{"formula": "Ti3Si", "sg": "P4_2/n", "case": "temp. 600 K", "xc": "DFT (r2SCAN)", "remark": "metallic, and in good metals electrons carry most of the heat; the lattice part leaves out scattering by electrons, so may be too high", "intragrain lattice thermal conductivity along a for a grain size of 100 nm [W/(m·K)]": 2.7, "b-axis lattice thermal conductivity of a single 100 nm grain [W/(m·K)]": 2.7, "lattice thermal conductivity κ_L of an individual 100 nm crystallite along the c axis [W/(m·K)]": 3.8}
{"formula": "Fe5Si2B", "sg": "I4/mcm", "xc": "DFT (r2SCAN)", "K_0 [GPa]": 187}
{"formula": "MgBeTe2", "sg": "Pmn21", "case": "at 300 K", "xc": "r²SCAN+rVV10", "median mean free path of heat carriers [nm]": 98, "median group velocity of heat-carrying phonons [km s⁻¹]": 2.0, "median heat-carrier lifetime [ps]": 50}
{"formula": "BaSrGa4O8", "sg": "Imm2", "xc": "DFT (r2SCAN)", "static k value": 11.2}
{"formula": "Ba5Hf4S13", "sg": "I4/mmm", "xc": "r²SCAN with spin–orbit coupling", "remark": "The undoped crystal's own electrons and holes change the coefficient by 10 μV/K or more up to 10¹⁹ per cm³ at 900 K, and the second set's often at heavier doping and lower temperature too. Those values hang on the gap, and on giving electrons and holes the same relaxation time. r2SCAN usually makes a gap too narrow. HSE06 gives these bands a gap of 1.37 eV", "intrinsic thermopower at 600 K with a scattering rate proportional to the density of states [uV/K]": -788, "intrinsic thermopower at 900 K with a scattering rate proportional to the density of states [uV/K]": -526}
{"formula": "BaTiN2", "sg": "P4/nmm", "case": "temp. 600 K", "xc": "DFT (r2SCAN)", "phonon frequency at which cumulative κ_lat reaches 50% of the total [cm^-1]": 72, "phonon frequency at which cumulative κ_lat reaches 90% of the total [cm^-1]": 454}
{"formula": "Ba2YAlTe5", "sg": "Cmc2_1", "xc": "r²SCAN+rVV10", "total-energy difference E(nonpolar reference) − E(polar) [meV atom⁻¹]": 150}
{"formula": "CrSnRuO6", "sg": "P4_2nm", "case": "temp. 300 K", "xc": "r²SCAN+U", "median mean free path of heat carriers [nm]": 110, "median group velocity of heat-carrying phonons [km s⁻¹]": 3.9, "median heat-carrier lifetime [ps]": 24}
{"formula": "Ti3Ni4Sb4", "sg": "I-42m", "case": "temp. 300 K", "xc": "DFT (r2SCAN)", "a-axis phonon thermal conductivity κ_ph [W/(m·K)]": 11, "b-axis lattice thermal conductivity [W/(m·K)]": 11, "lattice thermal conductivity along the c axis [W/(m·K)]": 11}
{"formula": "Al2(Se2O5)(SeO3)2", "sg": "Pc", "case": "temp. 600 K", "xc": "DFT (r2SCAN)", "upper cut-off frequency enclosing 50% of the integrated spectral thermal conductivity κ(ω) for 100 nm grains [cm^-1]": 49, "upper cut-off frequency enclosing 90% of the integrated spectral thermal conductivity κ(ω) for 100 nm grains [cm^-1]": 262}
{"formula": "Tm6Zn23", "sg": "Fm-3m", "xc": "DFT (r2SCAN)", "average on-site harmonic force constant for thulium [N/m]": 103, "average on-site harmonic force constant for zinc [N/m]": 85}
{"formula": "Ga2SnO4", "sg": "Ama2", "xc": "DFT (r2SCAN)", "enthalpy of formation [eV atom⁻¹]": -1.82}
{"formula": "Li2O2", "sg": "C2/m", "case": "holes", "xc": "r²SCAN with spin–orbit coupling", "900 K Seebeck coefficient when doped to 1e+18 carriers per cubic centimeter [uV/K]": 856, "900 K Seebeck coefficient when doped to 1e+19 carriers per cubic centimeter [uV/K]": 658, "900 K Seebeck coefficient when doped to 1e+20 carriers per cubic centimeter [uV/K]": 460, "900 K Seebeck coefficient when doped to 1e+21 carriers per cubic centimeter [uV/K]": 270}
{"formula": "MgO", "sg": "P6_3/mmc", "xc": "DFT (r2SCAN)", "cell volume per atom [Å^3/atom]": 9.3, "lab value": "MgO (Fm-3m): volume = 9.34 Å³/atom (diffraction)"}
{"formula": "Ho2Be2SiO7", "sg": "P-42_1m", "xc": "DFT (r2SCAN)", "stiffness coefficient c11 [GPa]": 330, "stiffness coefficient c12 [GPa]": 129, "stiffness coefficient c13 [GPa]": 95.7, "stiffness coefficient c33 [GPa]": 308, "stiffness coefficient c44 [GPa]": 85.1, "stiffness coefficient c66 [GPa]": 116}
{"formula": "Sr3Ti2O5F4", "sg": "I4/mmm", "xc": "DFT (r2SCAN)", "K_0 [GPa]": 113}